First-principles data

1. LaAuO3 (space group R-3c): AM05 volume 13.7 A^3/atom [experimental value: LaAuO3 (Pbcm): volume 15.02 Å³/atom (diffraction)]
2. BaMg2AgGa intermetallic (space group I4mm, tetragonal): HSE06 calculated band gap 0.00 eV
3. niobium tungsten molybdenum carbide NbW2MoC4 (space group Cmm2, orthorhombic): mBEEF ΔH_f -0.11 eV per atom
4. Pd4Au intermetallic (space group Immm, orthorhombic), ε_biax = +1.5% in the (010) plane, all other strains zero: PBEsol DOS within ~0.2 eV of E_F 1.876 states/eV per atom, strain energy per atom 8.398 meV per atom, mean biaxial stress (tension positive) 5.563 GPa
5. MnRu3Ga2 intermetallic (space group P-3m1, trigonal), constrained to the MnNi3Ga2 lattice: HSE06 DOS within ~0.2 eV of E_F 0.423 states/eV per atom, spin polarisation near the Fermi level 40.68 %, largest single-site spin moment (m_max) 3.572 μB
6. GaAlB2N4 (space group R3m, rhombohedral): optB86b-vdW electron effective mass 0.42 m_e
7. V5Pt3 intermetallic (space group P-4m2, tetragonal): r2SCAN DOS within ~0.2 eV of E_F 1.397 states/eV per atom
8. Sr2Zn3Ge (space group Pmm2): r2SCAN+D3(BJ) DOS within ~0.2 eV of E_F 0.473 states/eV per atom
9. magnesium mercury telluride MgHgTe2 (space group P3m1, trigonal): PET-MAD-S 1.6 (machine-learned potential) (remark: without LO-TO splitting) highest phonon wavenumber at q = 0 (without LO–TO splitting) 248 cm^-1
10. WTe2O8 (space group P-3m1): rVV10 (remark: doubtful: the cell is unstable against strain in DFT) second-order elastic constant C11 104.4 GPa, second-order elastic constant C12 243.7 GPa, second-order elastic constant C13 43.03 GPa, second-order elastic constant C33 36.35 GPa, second-order elastic constant C44 38.73 GPa
11. K2SeS (space group P63mc), +4.5% biaxial strain in the (0001) plane, other dimensions held: r2SCAN mean NN distance 2.843 Å, distance from sulfur to the closest atom in its first coordination shell 2.294 Å, longest S–neighbour distance in the first coordination sphere 2.294 Å
12. pyrite-type GeN2 (space group Pa-3, cubic), +1.5% (001) biaxial strain: r2SCAN (remark: without LO-TO splitting) highest phonon wavenumber at q = 0 (without LO–TO splitting) 964 cm^-1
13. PbSi7C2Ge6 (space group Imm2), +1.6% uniaxial strain along [001]: HSE06 calculated band gap 0.00 eV
14. Hf2SSe2Te (space group P3m1, trigonal): rVV10 ΔH_f -1.24 eV per atom
15. AcF2I (space group P-3m1), -2.4% uniaxial strain along [1-100], other dimensions held: r2SCAN+D3(BJ) mean NN distance 2.718 Å, distance from iodine to the closest atom in its first coordination shell 3.398 Å, longest I–neighbour distance in the first coordination sphere 3.586 Å
16. silver mercury indium selenide AgHg2InSe4 (space group I-42m, tetragonal): HSE06 electron effective mass 0.04 m_e
17. cesium sodium magnesium phosphide CsNaMg2P2 (space group P4mm, tetragonal): PBEsol elastic Debye temperature θ_D 244.8 K
18. CaCu2Au3 intermetallic (space group P6/mmm, hexagonal): PBEsol+D3(BJ) (remark: doubtful: it includes the strain energy of another functional's geometry) ΔH_f -0.25 eV per atom
19. Ta2Zr2GeSi (space group P4mm, tetragonal): HISS+SOC volume 17.7 A^3/atom
20. TiNbAgAl5 (space group P4/mmm): PBEsol min. optical phonon freq. at Γ (imag. as negative) 48.71 cm^-1
21. Cs2SrMgBi2 intermetallic (space group P-4m2, tetragonal): r2SCAN electron effective mass 0.14 m_e
22. platinum gallium phosphide Pt5GaP (space group P4/mmm, tetragonal), -4.5% uniaxial deformation along [110]: LDA DOS within ~0.2 eV of E_F 0.215 states/eV per atom
23. Ti3Ni2Au3 intermetallic (space group P-62m, hexagonal): EAM (force field) (remark: doubtful: it relaxed to a cell whose proportions differ from the given one's by over 8%) min. optical phonon freq. at Γ (imag. as negative) 44.18 cm^-1
24. α-NaFeO2-type SrHfN2: PET-MAD-S 1.6 (machine-learned potential) ΔH_f -1.65 eV per atom
25. CaPbSO6 (space group P312, trigonal): WC min. optical phonon freq. at Γ (imag. as negative) 56.14 cm^-1
26. SrPbO2 (space group P4mm): rVV10 calculated band gap 1.52 eV
27. SnGeSeTe (space group R3m, rhombohedral), -3% (0001) biaxial strain: PET-OMAD-S (machine-learned potential) volume 25.8 A^3/atom
28. La2NiCuC (space group P4/mmm), on the lattice of La2NiZnC: LDA DOS within ~0.2 eV of E_F 0.794 states/eV per atom, largest single-site spin moment (m_max) 0.000 μB
29. lead germanide PbGe9 (space group R3m, rhombohedral): MACE-MPA-0 (machine-learned potential) (remark: without LO-TO splitting) highest phonon wavenumber at q = 0 (without LO–TO splitting) 263 cm^-1
30. Na2MgZrSe4 (space group P2/m): HSE12 calculated band gap 1.78 eV
31. SrPt5 (space group P6/mmm): HSE06 calculated band gap 0.00 eV
32. indium silicide InSi (space group Cmcm, orthorhombic): LAK DOS within ~0.4 eV of E_F 0.404 states/eV per atom